Simulation summary

With PBE, we obtain for rhombohedral Sc2BiAlO6 (No. 146) a calculated lowest direct band-gap energy E_dir of 2.972 eV.

Calculations on cubic ordered Al0.75In0.25As (No. 215) with GW (G₀W₀@PBE) yield a calculated lowest direct band-gap energy E_dir of 1.976 eV.

With HSE06@PBE, we obtain for CdTe (at 1 GPa) a calculated lowest direct band-gap energy E_dir of 1.523 eV. In the lab, CdTe (zincblende, F-43m) at ambient pressure shows a band gap of 1.56 eV (300 K).

Calculations on ZnTe (F-43m) with HSE06 yield a calculated lowest direct band-gap energy E_dir of 2.300 eV. Measurements on ZnTe (F-43m) find a band gap of 2.39 eV (2 K).